Calculated properties

Formula; Symmetry; Case; experimental value; Theory; Atomic volume [Å3/atom]
SrSnTe2; P4/mmm, No. 123; -; -; DFT-r2SCAN; 35
white tin (elemental tin); -; -; volume = 27.06 Å³/atom (298 K, diffraction); DFT-PBE; 28
Lu; P63/mmc; -; volume = 29.50 Å³/atom (diffraction); DFT-PBEsol; 28
fluorite-type lutetium dihydride; -; (001) plane strained biaxially by +0.75%; unstrained LuH2 (Fm-3m): volume = 10.62 Å³/atom (diffraction); PET-MAD-S 1.6 (machine-learned potential); 10
PtCuAl2; P-6m2; -; -; DFT-PBEsol; 14
Al2PAs; P-4m2, No. 115; -; -; DFT-PBEsol; 22
D022 titanium trialuminide; I4/mmm, No. 139; uniaxial [001] strain of -0.8%; -; DFT-r2SCAN; 16
VFe2In; Fm-3m, No. 225; -; -; DFT-PBEsol; 13
CaZn2P2; P-3m1, No. 164; pressurized to 20 GPa; CaZn2P2 (P-3m1) at ambient pressure: volume = 19.31 Å³/atom (diffraction); DFT (LDA); 15
antifluorite dimagnesium stannide; -; -; volume = 25.80 Å³/atom (diffraction); SCAN; 26
B2 RuGa; -; pressurized to 1.5 GPa; RuGa (Pm-3m) at ambient pressure: volume = 13.64 Å³/atom (diffraction); PET-MAD-S 1.6 (machine-learned potential); 13
CsNaI2; P4/mmm, No. 123; -; -; DFT-PBEsol; 47